InSbTe3, Cl(Te) (next to 3 In and 3 Sb) in a sheet, substituted fraction x = 1/12 | PBE | unit-cell edge length a: 4.320 Å | b: 7.401 Å | thickness excluding van der Waals radii: 7.335 Å | ⟨d_NN⟩ (dopant site, 6-fold coordination): 3.229 Å | areal strain based on area per atom: 0.198 %
cubic copper disulfide (CuS2) [Pa-3], Se(S), substituted fraction x = 1/16 | PBEsol | unit-cell edge length a: 5.743 Å | average distance from the dopant site to its nearest neighbor: 2.185 Å | relative variation of the volume per atom: 1.203 %
monoclinic TiSnS4 [P2/m] | PBE+D3(BJ) | unit-cell edge length a: 5.569 Å | b: 3.522 Å | length of lattice vector c: 6.239 Å | density: 4.002 g cm⁻³ | mean distance to the closest neighbouring atom: 2.467 Å | β angle of the conventional unit cell: 91.23 degrees
monoclinic BiSbTe3 [C2/m] | PBE+D3(BJ) | unit-cell edge length a: 20.16 Å | b: 4.320 Å | length of lattice vector c: 7.492 Å | density: 7.322 g cm⁻³ | mean distance to the closest neighbouring atom: 3.038 Å | β angle of the conventional unit cell: 97.10 degrees
HfSnS4 [P3m1], Cl substituting for S (site 1 of 4), 1 in 16 | PBE+D3(BJ) | unit-cell edge length a: 3.625 Å | length of lattice vector c: 11.69 Å | ⟨d_NN⟩ (dopant site, 3-fold coordination): 2.655 Å | relative variation of the volume per atom: -0.308 %
cubic HfTa3C4 [Pm-3m] | r²SCAN | unit-cell edge length a: 4.503 Å
HfTi3N2 [Pmn21] | r²SCAN | unit-cell edge length a: 3.084 Å | b: 10.07 Å | length of lattice vector c: 5.047 Å
icosahedral boron arsenide (B6As) | PBE | unit-cell edge length a: 6.154 Å | length of lattice vector c: 11.91 Å; vs observed: a = 6.142, c = 11.892 Å (hexagonal)
orthorhombic WVO4 [Cmmm] | PBE | unit-cell edge length a: 6.641 Å | b: 6.849 Å | length of lattice vector c: 2.856 Å | density: 7.638 g cm⁻³ | mean distance to the closest neighbouring atom: 1.965 Å | minimum distance between any two atoms: 1.943 Å
Ni2Si [Pnma] | PBEsol | unit-cell edge length a: 4.905 Å | b: 3.708 Å | length of lattice vector c: 7.005 Å; vs observed: a = 5.001, b = 3.727, c = 7.054 Å (powder, Guinier X-ray diffraction, on the paper's own axes)
ZrTiN2 [P4/mmm] | PBEsol | unit-cell edge length a: 3.115 Å | length of lattice vector c: 4.395 Å | density: 6.505 g cm⁻³ | mean distance to the closest neighbouring atom: 2.198 Å | minimum distance between any two atoms: 2.198 Å
anti-Ruddlesden–Popper Ca4As2O [I4/mmm] | r²SCAN | unit-cell edge length a: 4.547 Å | length of lattice vector c: 15.40 Å; vs observed: a = 4.537 Å